AlInO3 in R32 by DFT-PBE → calculated band gap 2.3 eV
Sn2Ge4Se3Te3 in Cm, (010) facet, 6.3 Å thick layer by rev-vdW-DF2 → calculated band gap 0.5 eV
β-GaInO3, (100) facet, 12.9 Å thick layer by HSE06@PBE (remark: doubtful: differences from other cells or methods may come from unequal k-meshes, smearings or other settings) → calculated band gap 3.2 eV; vs measured: bulk GaInO3 (β-Ga2O3 type, C2/m): band gap = 3.3 eV (approximate)
clinoenstatite-type MgGeO3, (001) facet, 5.1 Å thick layer by DFT-PBE → calculated band gap 2.9 eV; vs measured: bulk MgGeO3 (Pbca): optical gap = 5.68 eV (polycrystal, 295 K, diffuse reflectance)
MoW2Si6 in C2/m, (100) facet, 15.6 Å thick layer by WC → calculated band gap 0.0 eV
ZrO2 in P42/nmc, (100) surface, 5.4 Å film by DFT (r2SCAN) → calculated band gap 3.0 eV; vs measured: bulk ZrO2 (tetragonal, P42/nmc): band gap = 5.8 eV
In2AlGaP3As in Cm by AM05 → calculated band gap 0.9 eV
BiSbSTe2 in Cm by HSE06@PBE → calculated band gap 0.2 eV
3R-NbS2, isolated sheet, 2 ML by PBE+D3(BJ) → calculated band gap 0.0 eV; vs measured: bulk NbS2 (P63/mmc): band gap = 0 eV (a metal, no gap)
SnTiSi2O8 in Pm by DFT-PBE → calculated band gap 1.6 eV
Si2N2O in Imm2 by DFT (r2SCAN) → calculated band gap 5.4 eV
PdAuSn8 in C222, (010) surface, 17.4 Å film by DFT (LDA) → calculated band gap 0.0 eV
MgS2 in R-3m, (11-20) surface, 15.9 Å film by DFT-PBE → calculated band gap 1.0 eV
GaPO4 in C2221, (110) surface, 5.0 Å film by HSE06@PBE → calculated band gap 6.4 eV; vs measured: bulk GaPO4 (P3121): band gap = 7.1 eV
triclinic V2CuO6 by vdW-DF-C09 → calculated band gap 0.0 eV
SiO2, slab cut parallel to the (110) plane, approx. thickness 11 Å, Se instead of the outermost O by DFT-PBEsol → calculated band gap 2.5 eV
MoSeTe in P-3m1, isolated sheet, 2 ML by PBE+D3(BJ) → calculated band gap 1.0 eV
W2NbTaO8 in Cmm2 by DFT (r2SCAN) → calculated band gap 0.0 eV
AlB2-type MgB2 in P6/mmm, (11-20) surface, 7.7 Å film by DFT-PBEsol → calculated band gap 0.0 eV; vs measured: bulk MgB2 (P6/mmm): band gap = 0 eV (a metal, no gap)
Ta2ZrC3 in Immm, (001) facet, 14.5 Å thick layer by DFT (r2SCAN) → calculated band gap 0.0 eV
ScSbSTe2 in R3m, isolated sheet, 1L by DFT (LDA) → calculated band gap 0.7 eV
Cd4Mg2SeTe5 in Cm by DFT (r2SCAN) → calculated band gap 1.6 eV
Ru, slab cut parallel to the (0001) plane, approx. thickness 11 Å, Mo instead of the outermost Ru by LDA (VWN) → calculated band gap 0.0 eV
SnSb2Te4 in R-3m by DFT (LDA) → calculated band gap 0.2 eV